Computed values

[PBEsol] SbInS₃ [R3c]: volume = 24.1 A^3/atom
[r2SCAN] Ge-III, -1.5% equibiaxial strain in (001): volume = 20.5 A^3/atom [measured: unstrained Ge (P43212): volume = 20.45 Å³/atom (diffraction)]
[PBEsol] Mn₄Al₃GaGe₄ [I4mm]: volume = 14.4 A^3/atom
[HSE12s] NbCu₅ [Cmmm]: volume = 13.1 A^3/atom
[MACE-MPA-0 (machine-learned potential)] Sc₃AlN₄ [Pm3̄m], P = 8 GPa: volume = 10.5 A^3/atom
[HSE06] Ti₂AuH₂ [I4/mmm]: volume = 10.8 A^3/atom
[PET-OMAD-S (machine-learned potential)] Si₄Ge₃Sn [Cm], -3% equibiaxial strain in (001): volume = 22.4 A^3/atom
[PBEsol] Ti2Co2Ag [Immm]: volume = 13.9 A^3/atom
[MACE-MPA-0 (machine-learned potential)] LaPtAs [Cmcm]: volume = 23.0 A^3/atom
[PET-OMAD-S (machine-learned potential)] hcp Ir [P6₃/mmc]: volume = 14.0 A^3/atom [measured: Ir (Fm-3m): volume = 14.15 Å³/atom (diffraction)]
[PBEsol] FeRu₂Al [R3̄m]: volume = 12.8 A^3/atom
[HSE06] AlCu [P6/mmm], ε_[11̄00] = -1.2%, uniaxial: volume = 15.1 A^3/atom [measured: unstrained AlCu (C2/m): volume = 14.03 Å³/atom (diffraction)]
[r2SCAN] Y₂Ni₂Ga [Immm], -1.5% equibiaxial strain in (001): volume = 18.1 A^3/atom
[vdW-DF2] TaVMoRh [F4̄3m]: volume = 16.3 A^3/atom
[PBEsol] CsK2InCl4 [P2/m]: volume = 33.1 A^3/atom
[HSEsol] Hf2PdAg [Fm-3m]: volume = 18.5 A^3/atom